Calculated properties

SOGGA run on GaAlMn₆ (P4/mmm, #123) (remark: doubtful: it includes the strain energy of another functional's geometry) finished: enthalpy of mixing ΔH_mix from the Pm3̄m end members Mn₃Ga and Mn₃Al = -24.06 meV per atom
DFT-r2SCAN run on CuAu-type InCuS₂, point defect Bi_Cu, site fraction 1/8 finished: lattice constant a = 3.987 Å, lattice parameter c = 5.569 Å, average distance from the dopant site to its 4 nearest neighbors = 2.806 Å, ΔV/V (per-atom volumes) = 4.260 %
DFT-PBEsol run on Co₄Se₃S₅ (R3, #146) finished: formation energy = -0.4 eV per atom
DFT (LDA) run on W2MoS4Te2 (Cm), sheet, 1 layer finished: electron effective mass = 0.60 m0
DFT-PBEsol run on Ba₄SO₃ (Cmce, #64) finished: electron effective mass = 0.49 m0
r2SCAN+SOC run on Ti5Ta3C4 (R3m), neutral C vacancy (next to 2 Ta and 4 Ti), 24-atom cell finished: DOS within ~0.4 eV of EF = 0.645 states/eV per atom
DFT-r2SCAN run on Ni₄TiZr₂Sb₄ (I4̄2m, #121), point defect Ti_Ni⁰, 33-atom host supercell (remark: doubtful) finished: total spin magnetic moment of the cell = 0.225 Bohr magnetons, maximum local spin moment = 0.561 Bohr magnetons
PBEsol+DMFT run on (110) AlPtRhMn surface (F4̄3m, #216), film thickness 8.6 Å finished: theoretical electronic band gap = 0.0 eV
DFT-PBEsol run on CeS2 (P4/nmm), (100) surface, 16.0 Å film finished: CBM depth below vacuum = 6.2 eV
N12 run on Ti₂ZnMnO₆ (R3, #146) finished: theoretical largest energy gap near the Fermi level = 1.095 eV, theoretical energy of the lowest unoccupied state relative to the highest occupied state = 1.095 eV
r2SCAN+D3(BJ) run on TaMg₂N₃ (C2/c, #15), point defect Si_N (next to 3 Mg and 2 Ta), site fraction 1/24 finished: total spin magnetic moment of the cell = 1 Bohr magnetons, maximum local spin moment = 0.104 Bohr magnetons
DFT-r2SCAN run on Ag₄Lu (C2/m, #12) finished: DOS within ~0.4 eV of EF = 0.288 states/eV per atom
DFT-HSE06 run on Pt₃Rh₂Ir₂Fe₂ (Cm, #8) (remark: not the ground state; doubtful) finished: enthalpy of mixing ΔH_mix from the C2/m end members Fe₂Ir₄Pt₃ and Fe₂Rh₄Pt₃ = 5.814 meV per atom
DSH run on fergusonite NbLaO₄ (C2/c, #15) finished: theoretical largest energy gap near the Fermi level = 6.269 eV, theoretical energy of the lowest unoccupied state relative to the highest occupied state = 6.269 eV [measured: band gap 4.35 eV (monoclinic fergusonite, powder, UV-vis diffuse reflectance)]
r2SCAN+rVV10 run on (001) Co₄HfGe₆ surface (I4̄2m, #121), film thickness 12.8 Å finished: DOS within ~0.2 eV of EF = 0.414 states/eV per atom
DFT-HSE06 run on CaO finished: theoretical largest energy gap near the Fermi level = 5.313 eV, theoretical energy of the lowest unoccupied state relative to the highest occupied state = 5.313 eV [measured: band gap 7.0 eV]
SevenNet-0+D3(BJ) (machine-learned potential) run on LaO2 (Immm) finished: formation energy = -2.9 eV per atom
PET-OMAD-S+D3(BJ) (machine-learned potential) run on ScRb₂SbTe₄ (P2/m, #10) finished: B0 = 35 GPa
r2SCAN+SOC run on (100) VTa₃Hf₂C₆ surface (C2/m, #12), film thickness 14.1 Å finished: vacuum work function = 3.5 eV
DFT-r2SCAN run on (010) Cd₂SeTe surface (Cm, #8), film thickness 4.5 Å finished: surface formation energy = 0.2 J/m2
optB86b-vdW run on (100) La₂NTe surface (P4/nmm, #129), film thickness 9.4 Å (remark: doubtful: it includes the strain energy of another functional's geometry) finished: surface formation energy = 0.8 J/m2
DFT-HSE06 run on GaZnMgPN₄ (Pc, #7) finished: cell volume per atom = 11 Å³ per atom
DFT-HSE06 run on (100) ZrHfN₂O surface (I4mm, #107), film thickness 8.0 Å finished: ionisation energy = 5.4 eV
DFT-PBEsol run on Mn2Fe3Co2, (110) film, about 11 Å thick (on the ordered crystal's own axes) finished: DOS within ~0.2 eV of EF = 1.363 states/eV per atom, near-EF spin polarization = -2.27 %, maximum local spin moment = 2.520 Bohr magnetons